{"compound": "NbAlPbLaO₆", "space_group": "F4̄3m, no. 216", "system": "external pressure of 5 GPa", "method": "DFT (PBE)", "average DOS within approximately ±0.2 eV of the Fermi level [states/eV per atom]": 0.525}
{"compound": "tetragonal RuTa", "method": "revPBE", "average DOS within approximately ±0.2 eV of the Fermi level [states/eV per atom]": 0.963, "average v_F [10⁵ m/s]": 5.082}
{"compound": "Ni₃Ti₃GeSi₂", "space_group": "P6̄2m, no. 189", "system": "external pressure of 12 GPa", "method": "DFT (PBEsol)", "average DOS within approximately ±0.2 eV of the Fermi level [states/eV per atom]": 0.589}
{"compound": "TaZrTe₄", "space_group": "P3̄m1, no. 164", "method": "r2SCAN+rVV10", "average DOS within approximately ±0.2 eV of the Fermi level [states/eV per atom]": 0.519}
{"compound": "WTe₂", "system": "ultrathin sheet", "method": "DFT (r2SCAN)", "average DOS within approximately ±0.2 eV of the Fermi level [states/eV per atom]": 0.138}
{"compound": "CdSe", "space_group": "Fm3̄m, no. 225", "method": "PW91", "remark": "doubtful", "average DOS within approximately ±0.2 eV of the Fermi level [states/eV per atom]": 0.159}
{"compound": "CdSb", "space_group": "P4/mmm, no. 123", "method": "SCAN", "average DOS within approximately ±0.2 eV of the Fermi level [states/eV per atom]": 0.452}
{"compound": "TiHfSi₂", "space_group": "Cmmm, no. 65", "system": "external pressure of 20 GPa", "method": "RPBE", "average DOS within approximately ±0.2 eV of the Fermi level [states/eV per atom]": 0.436}
{"compound": "TiSi", "space_group": "Cmmm", "method": "optB88-vdW", "average DOS within approximately ±0.2 eV of the Fermi level [states/eV per atom]": 0.588, "average v_F [10⁵ m/s]": 4.303}
{"compound": "β-tin-type InSb", "system": "biaxial ε_∥ = -0.8%, (001) plane", "method": "DFT (PBE)", "average DOS within approximately ±0.2 eV of the Fermi level [states/eV per atom]": 0.400, "average v_F [10⁵ m/s]": 12.02}
{"compound": "Hf₂SiGe", "space_group": "Pmmm, no. 47", "system": "lattice parameters set to Ti₂SiGe values", "method": "DFT-LDA", "average DOS within approximately ±0.2 eV of the Fermi level [states/eV per atom]": 0.328}
{"compound": "Pd₂TaHfSi₄", "space_group": "Pm, no. 6", "system": "biaxial ε_∥ = +1%, (100) plane", "method": "DFT (PBE)", "average DOS within approximately ±0.2 eV of the Fermi level [states/eV per atom]": 0.304, "E_strained − E_unstrained [meV per atom]": 1.999, "mean biaxial stress (tension positive) [GPa]": 2.050}
{"compound": "AgNiAu₂", "space_group": "F4̄3m, no. 216", "system": "lattice parameters set to Cu₂NiAg values", "method": "DFT (r2SCAN)", "average DOS within approximately ±0.2 eV of the Fermi level [states/eV per atom]": 0.340, "average v_F [10⁵ m/s]": 8.266, "maximum local spin moment [Bohr magnetons]": 0.000}
{"compound": "CsCl-type FeCo", "method": "DFT-LDA", "average DOS within approximately ±0.2 eV of the Fermi level [states/eV per atom]": 0.940, "average v_F [10⁵ m/s]": 3.090, "spin polarization near the Fermi level [%]": -64.89, "maximum local spin moment [Bohr magnetons]": 2.528, "expt.": "ordered moment = 3 μB (CuZn type, for Fe, ordered state)"}
{"compound": "ZnGeO₂", "space_group": "P4/nmm, no. 129", "method": "DFT (r2SCAN)", "average DOS within approximately ±0.2 eV of the Fermi level [states/eV per atom]": 0.132}
{"compound": "WNbO₅", "space_group": "Amm2, no. 38", "method": "DFT (PBE)", "average DOS within approximately ±0.2 eV of the Fermi level [states/eV per atom]": 0.464}
{"compound": "SnWS₄", "system": "ultrathin sheet", "method": "BLYP", "remark": "doubtful", "average DOS within approximately ±0.2 eV of the Fermi level [states/eV per atom]": 0.240}
{"compound": "CuSnF6", "space_group": "R-3", "method": "PBE+U", "average DOS within approximately ±0.2 eV of the Fermi level [states/eV per atom]": 0.479, "spin polarization near the Fermi level [%]": -100, "maximum local spin moment [Bohr magnetons]": 0.796}
{"compound": "Ni4GeSi3", "space_group": "R3", "system": "-1.2% biaxial strain in the (0001) plane", "method": "DFT (PBEsol)", "average DOS within approximately ±0.2 eV of the Fermi level [states/eV per atom]": 0.360, "E_strained − E_unstrained [meV per atom]": 2.949, "mean biaxial stress (tension positive) [GPa]": -3.249}
{"compound": "BiTiLa₂O₆", "space_group": "P4/mmm, no. 123", "method": "DFT (PBEsol)", "remark": "doubtful", "average DOS within approximately ±0.2 eV of the Fermi level [states/eV per atom]": 0.493}
{"compound": "TiSnSe₄", "system": "ultrathin sheet", "method": "DFT (PBEsol)", "average DOS within approximately ±0.2 eV of the Fermi level [states/eV per atom]": 0.207}
{"compound": "TaMoS₃Se", "space_group": "P3m1, no. 156", "method": "PBE+D3(BJ)", "average DOS within approximately ±0.2 eV of the Fermi level [states/eV per atom]": 0.410}
{"compound": "Mo₂Hf₂CN", "space_group": "Cmmm, no. 65", "system": "lattice parameters set to Ti₂Mo₂CN values", "method": "rSCAN", "average DOS within approximately ±0.2 eV of the Fermi level [states/eV per atom]": 0.559}
{"compound": "TaC", "space_group": "P6₃/mmc, no. 194", "system": "NiAs-type starting geometry", "method": "DFT-LDA", "average DOS within approximately ±0.2 eV of the Fermi level [states/eV per atom]": 0.421, "average v_F [10⁵ m/s]": 4.677, "Hill shear modulus [GPa]": 186.7, "modulus of elasticity (Hill average) [GPa]": 471.0, "energy per atom referenced to the P6̄2m structure [meV per atom]": -161.2, "expt.": "TaC (Fm-3m): shear modulus = 216 GPa (room-temperature experiment of Brown et al. 1966), Young's modulus = 537 GPa (room-temperature experiment of Brown et al. 1966)"}